Formula & Symmetry & Case & Method & Result & experiment \\
\hline
rhombohedral Mo6 Ti7 & R-3m & - & r²SCAN & a-axis length 5.147 Å; cell length c 28.41 Å; density 6.961 g/cm3; average nearest-neighbor distance 2.663 Å; minimum distance from Ti to its nearest neighbors 2.396 Å; longest Ti–X distance (X = first-shell neighbor) 3.215 Å & - \\
rhombohedral Bi1 Cu1 Sn1 & R-3m & - & r²SCAN & a-axis length 4.450 Å; cell length c 25.70 Å; density 8.843 g/cm3; average nearest-neighbor distance 2.748 Å; minimum distance from Sn to its nearest neighbors 2.694 Å; longest Sn–X distance (X = first-shell neighbor) 2.818 Å & - \\
CoNi3Cu4 & R3m & - & r²SCAN & a-axis length 2.485 Å; cell length c 49.43 Å; density 9.219 g/cm3; average nearest-neighbor distance 2.472 Å & - \\
trigonal Al3 Cu4 Ni2 Pt1 & P3m1 & - & r²SCAN & a-axis length 4.024 Å; cell length c 9.874 Å; density 7.768 g/cm3; average nearest-neighbor distance 2.398 Å; minimum distance from Pt to its nearest neighbors 2.542 Å; longest Pt–X distance (X = first-shell neighbor) 2.911 Å & - \\
β-Si3N4 & - & - & PBEsol & a-axis length 7.627 Å; cell length c 2.911 Å; density 3.177 g/cm3; average nearest-neighbor distance 1.737 Å; minimum distance from N to its nearest neighbors 1.734 Å; longest N–X distance (X = first-shell neighbor) 1.741 Å & a = 7.595, c = 2.902 Å (β, X-ray diffraction), density = 3190 kg/m³, or 3.19 g/cm³ (β, theoretical pore-free density) \\
hexagonal Mn1 P1 Rh1 & P-62m & - & r²SCAN & a-axis length 6.224 Å; cell length c 3.582 Å; density 7.825 g/cm3; average nearest-neighbor distance 2.389 Å & a = 6.223, c = 3.585 Å (X-ray diffraction) \\
Bi5As4Te & Immm & at 1 GPa & r²SCAN & a-axis length 4.149 Å; b lattice parameter 6.043 Å; cell length c 22.26 Å; density 8.762 g/cm3; average nearest-neighbor distance 2.930 Å; minimum distance from Te to its nearest neighbors 3.021 Å & - \\
hexagonal Cu1 Mg3 Rh1 Y3 Zn1 & P-62c & - & r²SCAN & a-axis length 7.483 Å; cell length c 7.936 Å; density 4.931 g/cm3; average nearest-neighbor distance 2.837 Å & - \\
Zr2IrRu3 & R-3m & - & r²SCAN & a-axis length 5.140 Å; cell length c 12.98 Å; density 11.37 g/cm3; average nearest-neighbor distance 2.729 Å; minimum distance from Ru to its nearest neighbors 2.570 Å; longest Ru–X distance (X = first-shell neighbor) 2.624 Å & - \\
triclinic C8H16N2O8S2 & P-1 & at 4 GPa & r2SCAN+D3(BJ) & a-axis length 5.097 Å; b lattice parameter 6.090 Å; cell length c 9.724 Å; density 1.953 g/cm3; average nearest-neighbor distance 1.140 Å; minimum distance from N to its nearest neighbors 1.023 Å & C8H16N2O8S2 (P-1): a = 5.254, b = 6.59, c = 10.342 Å (single crystal, 125 K, single-crystal X-ray diffraction, on the paper's own axes) \\
monoclinic Be1 Cd3 Se1 Te3 & Cm & - & HSE06 & a-axis length 16.17 Å; b lattice parameter 4.392 Å; cell length c 7.637 Å; density 5.564 g/cm3; average nearest-neighbor distance 2.575 Å; β (conventional cell) 117.2 deg & - \\
NbGeC2 & P3m1 & - & r²SCAN & a-axis length 3.303 Å; cell length c 22.27 Å; density 5.984 g/cm3; average nearest-neighbor distance 2.025 Å; minimum distance from C to its nearest neighbors 2.004 Å; longest C–X distance (X = first-shell neighbor) 2.174 Å & - \\
Zr4TaC5 & I4/m & - & r²SCAN & a-axis length 7.359 Å; cell length c 4.655 Å; density 7.982 g/cm3; average nearest-neighbor distance 2.295 Å & - \\
trigonal S2 Se4 Ta1 W2 & P3m1 & at 4 GPa & r2SCAN+D3(BJ) & a-axis length 3.266 Å; cell length c 18.79 Å; density 8.888 g/cm3; average nearest-neighbor distance 2.491 Å; minimum distance from S to its nearest neighbors 2.443 Å; longest S–X distance (X = first-shell neighbor) 2.449 Å & - \\
SrMoF6 & R-3 & - & r²SCAN & a-axis length 6.164 Å; cell length c 15.15 Å; density 2.974 g/cm3; average nearest-neighbor distance 2.018 Å & - \\
triclinic C20H14MnO10 & P-1 & - & r2SCAN+rVV10 & a-axis length 6.566 Å; b lattice parameter 6.720 Å; cell length c 10.33 Å; density 1.856 g/cm3; average nearest-neighbor distance 1.181 Å & a = 6.704, b = 6.98, c = 10.424 Å (single crystal, 293 K, single-crystal X-ray diffraction, on the paper's own axes) \\
HfZr2Zn3 & P4/mmm & - & r²SCAN & a-axis length 3.302 Å; cell length c 9.951 Å; density 8.525 g/cm3; average nearest-neighbor distance 2.853 Å & - \\
orthorhombic C1 O2 & Pbcn & at 4 GPa & HSE06+D3 & a-axis length 4.469 Å; b lattice parameter 5.881 Å; cell length c 5.473 Å; density 2.033 g/cm3; average nearest-neighbor distance 1.160 Å; minimum distance from C to its nearest neighbors 1.160 Å & C1 O2 (solid, Pa-3) at ambient pressure: density = 1.56 g/cm³ (solid) \\
Y2NbVO8 & I-4m2 & -0.5% biaxial strain in the (110) plane & HSE06 & a-axis length 7.183 Å; cell length c 6.429 Å; density 4.503 g/cm3; average nearest-neighbor distance 1.853 Å; minimum distance from Nb to its nearest neighbors 1.828 Å; longest Nb–X distance (X = first-shell neighbor) 1.828 Å & - \\
orthorhombic Co1 Fe1 Sc1 & Imma & - & r²SCAN & a-axis length 5.006 Å; b lattice parameter 5.022 Å; density 6.212 g/cm3; average nearest-neighbor distance 2.575 Å & - \\
triclinic C3H3N7S3 & P-1 & at 1.5 GPa & HSE06+D3 & a-axis length 5.042 Å; b lattice parameter 9.112 Å; cell length c 9.867 Å; density 1.899 g/cm3; average nearest-neighbor distance 1.291 Å; minimum distance from H to its nearest neighbors 1.030 Å & - \\
monoclinic ordered PtSn0.5Ge0.5Se & P21 & -1.5% biaxial strain in the (001) plane & HSE06 & a-axis length 6.066 Å; b lattice parameter 6.037 Å; cell length c 6.257 Å; density 10.72 g/cm3; average nearest-neighbor distance 2.504 Å; minimum distance from Pt to its nearest neighbors 2.480 Å & - \\
tetragonal Ge2 Hf1 Ni1 Pd2 & P-4m2 & - & PBEsol & a-axis length 3.785 Å; cell length c 6.626 Å; density 10.41 g/cm3; average nearest-neighbor distance 2.587 Å & - \\
Ca4Pd2Au & R-3m & - & r²SCAN & a-axis length 5.011 Å; cell length c 24.54 Å; density 5.322 g/cm3; average nearest-neighbor distance 3.060 Å & - \\
tetragonal Bi1 Ca1 Cs1 & P4/nmm & at 3 GPa & HSE06 & a-axis length 5.289 Å; cell length c 8.594 Å; density 5.276 g/cm3; average nearest-neighbor distance 3.347 Å; ⟨dNN⟩ (Ca site, 4-fold coordination) 3.159 Å & - \\
orthorhombic Cd1 S1 Te2 Zn2 & C222 & -2% biaxial strain in the (001) plane & HSE06 & a-axis length 4.168 Å; b lattice parameter 7.081 Å; cell length c 9.875 Å; density 6.044 g/cm3; average nearest-neighbor distance 2.589 Å; minimum distance from Zn to its nearest neighbors 2.467 Å & - \\
NbW & Amm2 & +0.8% uniaxial strain along [001] & r²SCAN & a-axis length 3.211 Å; b lattice parameter 4.546 Å; cell length c 13.85 Å; density 13.64 g/cm3; average nearest-neighbor distance 2.765 Å; minimum distance from Nb to its nearest neighbors 2.771 Å & - \\
monoclinic C5H11NO5 & Cc & at 4 GPa & HSE06+D3 & a-axis length 9.037 Å; b lattice parameter 10.02 Å; cell length c 7.628 Å; density 1.754 g/cm3; average nearest-neighbor distance 1.096 Å; minimum distance from H to its nearest neighbors 0.982 Å & - \\
tetragonal La6 O2 Sn3 & I4/mmm & +0.8% biaxial strain in the (001) plane & r²SCAN & a-axis length 4.959 Å; cell length c 26.40 Å; density 6.247 g/cm3; average nearest-neighbor distance 2.723 Å; minimum distance from La to its nearest neighbors 2.434 Å; longest La–X distance (X = first-shell neighbor) 2.540 Å & - \\
triclinic C8H6N2O2S4 & P-1 & at 6 GPa & HSE06+D3 & a-axis length 4.421 Å; b lattice parameter 5.344 Å; cell length c 9.393 Å; density 2.209 g/cm3; average nearest-neighbor distance 1.288 Å; minimum distance from S to its nearest neighbors 1.623 Å & C8H6N2O2S4 (P-1): a = 4.733, b = 5.627, c = 10.879 Å (single crystal, 298 K, single-crystal X-ray diffraction, on the paper's own axes) \\
tetragonal Fe1 Ge1 Sc1 & I4/mmm & spins ferromagnetic & PBEsol & a-axis length 3.885 Å; cell length c 12.50 Å; density 6.107 g/cm3; average nearest-neighbor distance 2.513 Å & - \\
PbZrO3 & R-3 & +0.5% uniaxial strain along [0001] & r²SCAN & a-axis length 5.559 Å; cell length c 19.41 Å; density 6.645 g/cm3; average nearest-neighbor distance 2.134 Å; minimum distance from Zr to its nearest neighbors 2.096 Å; longest Zr–X distance (X = first-shell neighbor) 2.113 Å & unstrained PbZrO3 (Pbam): density = 8.3 g/cm³ \\